First-principles data

HfMo3O6 (R-3) / r2SCAN meta-GGA / volume: 13.3 Å3/atom
monoclinic Ba2SrAl2N4 (C2/c) / r2SCAN meta-GGA / volume: 16.5 Å3/atom
triclinic SbPS4 (P-1) / r²SCAN+rVV10 / volume: 24.0 Å3/atom
monoclinic Cr2Se3 (C2/c) / r²SCAN+rVV10 / volume: 20.0 Å3/atom; vs lab value: Cr2Se3 (R-3): volume 19.49 Å³/atom (diffraction)
rhombohedral YPd4Ga3 (R3) / r2SCAN meta-GGA / volume: 16.4 Å3/atom
monoclinic Rb3Bi2CuS5 (P2/c) / r²SCANh / volume: 29.1 Å3/atom
trigonal Sr4Mn3O9 (P321) / r²SCAN+U / volume: 13.1 Å3/atom
half-Heusler YPtBi / r²SCAN+rVV10 / volume: 24.8 Å3/atom
monoclinic Li5(B2H7)2(BH4)3 (P21/c) / r2SCAN meta-GGA / volume: 8.3 Å3/atom
triclinic FeCoRhSbAs4 (P1) / r²SCAN+rVV10 / volume: 16.6 Å3/atom
LiBa2Ti5O13 (Cm) / r²SCAN+U / volume: 13.0 Å3/atom
Ir2VO7 (Pna21) / r²SCAN+rVV10 / volume: 10.4 Å3/atom